Simulation summary

Calculations on CsRbS3 (space group Cmc2_1) with DFT (PBEsol) yield a conduction-band effective mass of 0.67 mₑ.
Calculations on the (010) PtAu3 surface (space group C2/m) (8.5 Å slab) with DFT (PBEsol) yield a mean nearest-neighbour distance of 2.754 Å, a separation of the film's two opposite outermost atomic planes of 7.048 Å and a shortest nearest-neighbor distance of 2.665 Å.
Calculations on the neutral V_O defect (next to 3 Al and 1 Ga) in InGaAl2O6 (space group Cm) (30-site supercell, all Δμ = 0 relative to the elemental phases) with MACE-MPA-0 (machine-learned potential) (remark: doubtful: it relaxed to a cell whose proportions differ from the given one's by over 8%) yield a formation energy of 4.9 eV.
Calculations on InGa3As2Sb2 (space group Pm) with DFT (PBE) yield an average DOS within approximately ±0.4 eV of the Fermi level of 0.097 states/eV per atom.
With DFT (PBE), we obtain for an ultrathin sheet of lithium hydroxide a calculated largest gap near EF of 3.936 eV and a calculated HOMO-LUMO gap of 3.936 eV.
Calculations on stage-2 lithiated graphite (LiC12) with PBE+D4 (remark: doubtful: it includes the strain energy of another functional's geometry) yield a formation energy from the elements of -0.1 eV per atom.
With DFT (PBEsol), we obtain for GeSn3O8 (space group P-4m2) a volume per atom of 27 A^3/atom.
With PBE+D3(BJ), we obtain for the neutral S_W defect in TaWS4 (space group P-3m1) (36-site supercell, all Δμ = 0 relative to the elemental phases) a formation energy of 5.8 eV.
With DFT (PBEsol), we obtain for the Mg_Na defect in NaAlSi (space group P4/nmm) (x_Mg = 6.25%) an average DOS within approximately ±0.4 eV of the Fermi level of 0.178 states/eV per atom.
Calculations on the O_N defect in Hf4CN2 (space group I4/mmm) (1-in-10 replacement) with DFT (r2SCAN) yield a lattice constant a of 4.532 Å, a lattice parameter c of 9.245 Å, a ⟨d⟩ from the doped site to its 6 NNs of 2.333 Å and a volumetric strain based on volume per atom of 0.030 %.
With DFT (PBE), we obtain for the Cl_O defect (next to 2 Ti) in orthorhombic barium titanate (x_Cl = 5.56%) a lattice constant a of 4.307 Å, a cell length b of 5.707 Å, a lattice parameter c of 5.718 Å, a ⟨d⟩ from the doped site to its 2 NNs of 2.422 Å and a volumetric strain based on volume per atom of 4.828 %.
In the lab, bulk PbO (P4/nmm) shows a smallest direct gap of 2.84 eV (300 K, optical absorption). Calculations on an ultrathin sheet of β-lead(II) oxide (space group Pbcm) (4-layer stack) with HSEsol yield a calculated smallest valence-to-conduction band gap at the same k-point of 3.186 eV.
Calculations on the (100) VNbS4 surface (space group Cmmm) (16.4 Å slab) with DFT (PBEsol) yield an electron work function of 5.3 eV.
With DFT (PBEsol), we obtain for a neutral Re vacancy in ReRu3 (space group P63/mmc) (24-atom cell) an avg. 1NN radial relaxation around the defect (+ outward, − inward) of -0.009 Å and a largest displacement magnitude among host-lattice atoms of 0.044 Å.
Calculations on an ultrathin sheet of Si7C with DFT (PBEsol) yield an electron affinity χ of 4.7 eV.
With PBE+D3(BJ), we obtain for the (11-20) GeSiCSn surface (space group P3m1) (3.7 Å slab) a valence band maximum below the vacuum level of 4.8 eV.
Calculations on the P_Sn defect in ordered Sn0.25Ge0.75 (space group P3m1) (x_P = 11.1%) with r2SCAN+rVV10 yield an average DOS within approximately ±0.4 eV of the Fermi level of 0.132 states/eV per atom.
With PET-OMat-S+D3(BJ) (machine-learned potential), we obtain for the neutral V_Ga defect (site 2 of 2) in ordered Ga0.5Al0.5P (space group Cm) (32-site supercell, all Δμ = 0 relative to the elemental phases) a formation energy of 4.5 eV.
With DFT (PBE), we obtain for the (100) KMnP surface (space group P4/nmm) (7.6 Å slab) (remark: not the ground state) an average DOS within approximately ±0.2 eV of the Fermi level of 0.649 states/eV per atom, a spin polarisation in the vicinity of the Fermi level of -30.72 % and a maximum spin magnetic moment on a single atom of 2.779 μ_B.
Calculations on the (10-10) ordered Cd0.5Zn0.5S surface (space group P6_3mc) (6.9 Å slab) with PET-OMat-S (machine-learned potential) yield an E_surf of 0.4 J m⁻².
With DFT (PBE), we obtain for a sheet of skippenite (Bi2Se2Te) (space group R-3m) (3 layers) an electron affinity χ of 4.6 eV.
With DFT (PBEsol), we obtain for the (010) GeSi2N4 surface (space group P2_1/m) (7.4 Å slab) an E_surf of 2.6 J m⁻².
Calculations on In2GaAlSbAs3 (space group Pmm2) with DFT (PBEsol) (remark: doubtful: it includes the strain energy of another functional's geometry) yield a mixing energy relative to In2GaAlSb4 and In2GaAlAs4 in the Pmm2 structure of 8.469 meV per atom.
With DFT-LDA, we obtain for rock-salt tantalum carbide (space group Fm-3m) (remark: doubtful) an average DOS within approximately ±0.4 eV of the Fermi level of 0.298 states/eV per atom.